DFT results

HSE06 predicts that AmOCl (space group P4/nmm) has a largest local spin magnetic moment μ_spin of 5.380 Bohr magnetons.

GGA-PBEsol predicts that the (1 0 0) facet of CrAsTe (space group Pca2₁, #29) (film 9.4 angstroms in thickness) has a largest local spin magnetic moment μ_spin of 2.914 Bohr magnetons.

GGA-PBEsol predicts that a neutral Ir vacancy in Ba2IrMnO6 (space group Fm-3m) (40-atom cell) (remark: doubtful) has a largest local spin magnetic moment μ_spin of 2.849 Bohr magnetons.

optB88-vdW gives the (11-20) surface of CsMnInCl6 (space group P312) (6.5 Å film) a largest local spin magnetic moment μ_spin of 4.588 Bohr magnetons.

HSE06 predicts that FeCu3Sb4Te4 (space group Pm) (remark: not the ground state) has a largest local spin magnetic moment μ_spin of 2.951 Bohr magnetons and a mixing energy relative to CuSbTe and FeSbTe in the Pnma structure of -2.664 meV per atom.

r2SCAN+D3(BJ) predicts that Re substituting for Sn in alpha-PbO2-type SnO2 (space group Pbcn) (1 in 8) (remark: doubtful: differences from other cells or methods may come from unequal k-meshes, smearings or other settings) has a largest local spin magnetic moment μ_spin of 1.740 Bohr magnetons.

GGA-PBEsol predicts that the (1 0 0) facet of PrCoGe₃ (space group I4mm, #107) (film 6.4 angstroms in thickness) has a largest local spin magnetic moment μ_spin of 2.105 Bohr magnetons.

HISS predicts that GdAlF₆ (space group Fm3̄m, #225) has a largest local spin magnetic moment μ_spin of 6.912 Bohr magnetons.

TASK predicts that neutral V_{Ge} (4-fold site) in HfGe₄SiN₈ (space group R3m, #160) (28-atom simulation cell) has a largest local spin magnetic moment μ_spin of 0.695 Bohr magnetons.

GGA-PBEsol predicts that the (1 1 0) facet of MoMnAs (space group F4̄3m, #216) (film 5.9 angstroms in thickness) has a largest local spin magnetic moment μ_spin of 1.407 Bohr magnetons.

vdW-DF2 gives K6CuSi2O8 (space group P-1) a largest local spin magnetic moment μ_spin of 0.524 Bohr magnetons.

SCAN+rVV10 gives CoC4N2H8O4 (space group C2/m) a largest local spin magnetic moment μ_spin of 2.699 Bohr magnetons.

HSEsol predicts that neutral V_{Sc} in Sc₂FeS₄ (space group I4₁/amd, #141) (28-atom simulation cell) (remark: doubtful: the run may have ended in a false, metastable or unconverged electronic or spin state) has a largest local spin magnetic moment μ_spin of 3.834 Bohr magnetons.

r²SCAN gives a neutral vanadium-on-silver antisite defect in KAg₂VO₄ (space group I4̄2m, #121) (32-atom simulation cell) (remark: doubtful) a largest local spin magnetic moment μ_spin of 1.638 Bohr magnetons.

BEEF-vdW predicts that the (100) surface of FeSeO4 (space group Pmn21) (11.9 Å film) (remark: not the ground state) has a largest local spin magnetic moment μ_spin of 3.635 Bohr magnetons.

In the lab, KMnCl3 (α, Pnma) shows an ordered moment of 4.6 μB (for Mn). SCAN+rVV10 predicts that KMnCl₃ (space group P4/mbm, #127) (remark: not the ground state) has a largest local spin magnetic moment μ_spin of 4.557 Bohr magnetons.

optB88-vdW+U gives Mo3VS6Se2 (space group P-6m2) a largest local spin magnetic moment μ_spin of 1.168 Bohr magnetons.

r²SCAN gives N_{O} (2-fold site) in Ag₃AsO₄ (space group P1̄, #2) (1 of 16 replaced) a largest local spin magnetic moment μ_spin of 0.212 Bohr magnetons.

LDA gives neutral V_{H} in Cs₂PdH₂ (space group Pnnm, #58) (30-atom simulation cell) (remark: doubtful: the result may have an error that comes from the set-up or the analysis) a largest local spin magnetic moment μ_spin of 0.168 Bohr magnetons.

r2SCAN+rVV10 predicts that the (101̄0) facet of FrMnBr₃ (space group P6₃/mmc, #194) (film 6.6 angstroms in thickness) (remark: not the ground state) has a largest local spin magnetic moment μ_spin of 4.604 Bohr magnetons.

GGA-PBEsol gives the (0 0 1) facet of Ta₂TiO₆ (space group P4₂/mnm, #136) (film 4.4 angstroms in thickness) a largest local spin magnetic moment μ_spin of 0.000 Bohr magnetons.

Measurements on MnBi2Te4 (R-3m) find an ordered moment of 4.04 μB (for Mn, 10 K, neutron powder diffraction). r2SCAN+rVV10 predicts that MnBi2Te4 (space group P-1) (remark: not the ground state) has a largest local spin magnetic moment μ_spin of 4.553 Bohr magnetons.

GGA-PBEsol predicts that an ultrathin sheet of UO₂Br has a largest local spin magnetic moment μ_spin of 0.841 Bohr magnetons.

PBEsol+SOC predicts that Cr₂CuAgSbS₆ (space group C2, #5) has a largest local spin magnetic moment μ_spin of 2.683 Bohr magnetons and a largest magnitude of the atomic orbital moment μ_L of 0.027 Bohr magnetons.

HSE06 gives the (112̄0) facet of AuCoO₂ (space group R3̄m, #166) (film 4.3 angstroms in thickness) a largest local spin magnetic moment μ_spin of 2.898 Bohr magnetons.

r²SCAN gives Ca₂FeSbO₆ (space group P2₁/c, #14) (remark: not the ground state) a largest local spin magnetic moment μ_spin of 4.070 Bohr magnetons.

HSE06 predicts that the (1 0 0) facet of Mn₃Ni (space group I4/mmm, #139) (film 3.5 angstroms in thickness) has a largest local spin magnetic moment μ_spin of 4.204 Bohr magnetons.

LDA+U gives Sr3CuPtO6 (space group C2/c) (remark: not the ground state) a largest local spin magnetic moment μ_spin of 0.583 Bohr magnetons.

GGA-PBEsol predicts that Ti_{Ta} in CuTa₂O₆ (space group P1̄, #2) (1 of 8 replaced) (remark: not the ground state) has a largest local spin magnetic moment μ_spin of 0.473 Bohr magnetons.

PBEsol+U predicts that LiCrSe₂ (space group R3̄m, #166) has a largest local spin magnetic moment μ_spin of 3.277 Bohr magnetons.

GGA-PBEsol predicts that Ba₃NiO₄ (space group R3̄c, #167) has a largest local spin magnetic moment μ_spin of 1.231 Bohr magnetons.

r2SCAN+rVV10 predicts that Mg₃NiO₄ (space group Pm3̄m, #221) has a largest local spin magnetic moment μ_spin of 1.570 Bohr magnetons.